Computed values

crystal, space group, system, observed, method, remark, result
ZrSe2, -, two-dimensional (2D) nanosheet, -, DFT-PBEsol, -, frequency of the lowest Γ-point optical mode (negative values denote imaginary frequencies) 102.5 1/cm
Fe3Ni, Pm-3m, on the lattice of Fe3Pt, -, RPBE, doubtful, average vF 2.497 10⁵ m/s
MgZnSiO4, "I2_12_12_1, orthorhombic", under uniaxial strain of +1% in the [010] direction, -, DFT-PBE, -, theoretical minimum direct band gap 3.644 eV
CsCl-type KBr, -, -, KBr (Fm-3m): volume 35.94 Å³/atom (diffraction), DFT-PBE, -, V/N 32.6 Å^3/atom
ordered Zr0.5Ti0.5O2, "I-4m2, tetragonal", under uniaxial strain of -3% in the [001] direction, "unstrained Zr0.5Ti0.5O2 (alloy, Pbcn): band gap 3.65 eV (diffuse reflectance at room temperature)", HSEsol, -, theoretical band gap 3.46 eV
ordered Ta0.25Nb0.75C, "P-6m2, hexagonal", (0001)-plane biaxial strain: +1.6%, -, CHGNet 0.3.0 (machine-learned potential), -, total energy per atom referenced to zero strain 8.004 meV atom⁻¹; ⟨σ∥⟩ (tension positive) 6.479 GPa
ordered Nb0.5Ta0.5Si, "P4/mmm, tetragonal", fixed HfTaSi2 cell, -, DFT (r2SCAN), -, elastic stiffness coefficient c13 41.21 GPa; elastic stiffness coefficient c33 313.5 GPa; elastic stiffness coefficient c44 39.98 GPa; isotropic Poisson ratio (VRH) 0.281; longitudinal sound velocity vl (polycrystalline) 5.335 km/s; S-wave velocity of the polycrystalline material 2.942 km/s
TiSiO4, "F-43m, cubic", -, -, SevenNet-0+D3(BJ) (machine-learned potential), -, frequency of the lowest Γ-point optical mode (negative values denote imaginary frequencies) -49.59 1/cm
TiNiGe2, "Pmn2_1, orthorhombic", -, -, AM05, -, V/N 14.2 Å^3/atom
Nb2Mo, "Fmmm, orthorhombic", -, -, PET-OMAD-S (machine-learned potential), -, bulk modulus K 179 GPa
cubic WO3, -, (110)-plane biaxial strain: +0.75%, "unstrained WO3 (P21/c): smallest direct gap 3.5 eV (direct optical gap, photoelectrochemical)", GW (G₀W₀@PBE), -, theoretical minimum direct band gap 2.012 eV
MnTe, "P6_3/mmc, hexagonal", (11-20)-plane biaxial strain: +3%, "unstrained MnTe (NiAs type, P63/mmc): a = 4.12, c = 6.7 Å (composition may deviate from nominal)", DFT-PBEsol, doubtful, lattice constant c 6.375 Å; first-shell Mn bond distance (max.) 3.188 Å
Y3InN4, R-3m, -, -, AM05, -, V/N 13.8 Å^3/atom
MgCdZn2Se4, P3m1, -, -, MACE-MPA-0 (machine-learned potential), -, formation energy from the elements -0.82 eV per atom
cubic Si3N4, -, (110)-plane biaxial strain: -1.6%, -, DFT (r2SCAN), doubtful, hole conductivity effective mass (directional harmonic mean) 0.673 mₑ
CoNiSi, "F-43m, cubic", -, -, DFT (LDA), -, bulk modulus K 195 GPa
zinc-blende CdSe, F-43m, -, "band gap 1.7 eV (sphalerite, 300 K, direct)", GW (G₀W₀@PBE), -, theoretical band gap 1.26 eV
ordered Ge0.5Sn0.5TiO3, "P4/mmm, tetragonal", -, -, MACE-MPA-0 (machine-learned potential), -, formation energy from the elements -2.21 eV per atom
Al2AsSb, P3m1, -, -, PET-OMAD-S (machine-learned potential), -, V/N 25.9 Å^3/atom
EuPdSb, "Pnma, orthorhombic", -, -, PBE+U, -, total magnetic moment per atom 0.00 μ_B/atom
GeSi5C5Sn, "P3m1, trigonal", -, -, DFT-PBEsol, -, lattice parameter along the a axis 3.226 Å; lattice constant c 16.70 Å; volumetric mass density 4.324 g/cm³; mean nearest-neighbour (NN) spacing 1.945 Å
ordered In0.5Al0.5N, "P3m1, trigonal", "uniaxial strain ∥ [1-100]: +2.25%, transverse dimensions constant", -, DFT-PBEsol, doubtful, average ε∞ 6.536; long-wavelength refractive index n∞ averaged over polarisation directions 2.557
NaCdP, "P6_3mc, hexagonal", -, -, DFT-PBEsol, -, shear modulus (VRH average) 16.58 GPa; Young's modulus (Voigt–Reuss–Hill average) 42.52 GPa; elastic stiffness coefficient c11 99.79 GPa; elastic stiffness coefficient c12 41.77 GPa; elastic stiffness coefficient c13 5.81 GPa; elastic stiffness coefficient c33 36.98 GPa
CdHg2Te3, "C2, monoclinic", "uniaxial strain ∥ [100]: +1.5%, transverse dimensions constant", -, PBE+D4, -, hole conductivity effective mass (directional harmonic mean) 0.540 mₑ
TiSiC2, "R3m, rhombohedral", under uniaxial strain of +2.4% in the [0001] direction, -, DFT (LDA), -, V/N 11.4 Å^3/atom
CdS, "P-6m2, hexagonal", -, -, DFT-PBE, doubtful: it includes the strain energy of another functional's geometry, energy difference ΔE with respect to the zincblende phase 338.8 meV atom⁻¹
W2TeO9, "Cm, monoclinic", -, -, DFT (r2SCAN), doubtful: it includes the strain energy of another functional's geometry, configurational energy (Cmmm ordering taken as zero) -12.42 meV atom⁻¹
GaCl2, "Pnna, orthorhombic", "+3% equibiaxial strain in (001), other strain components zero", -, DFT-PBE, -, theoretical minimum direct band gap 3.796 eV
La2ZnTiO6, "R-3, rhombohedral", (0001)-plane biaxial strain: -3%, -, DFT-PBEsol, doubtful, average electron effective mass 1.78 mₑ
RuNiCo2, "P4/mmm, tetragonal", -, -, DFT (LDA), doubtful: it includes the strain energy of another functional's geometry, formation energy from the elements 0.17 eV per atom
Ta3VO10, "Pm, monoclinic", under uniaxial strain of +2% in the [100] direction, -, DFT (r2SCAN), -, V/N 13.6 Å^3/atom
TaWS4, "P-6m2, hexagonal", -, -, PBE+D3(BJ), -, lattice parameter along the a axis 3.228 Å; lattice constant c 12.03 Å; volumetric mass density 7.543 g/cm³; mean nearest-neighbour (NN) spacing 2.436 Å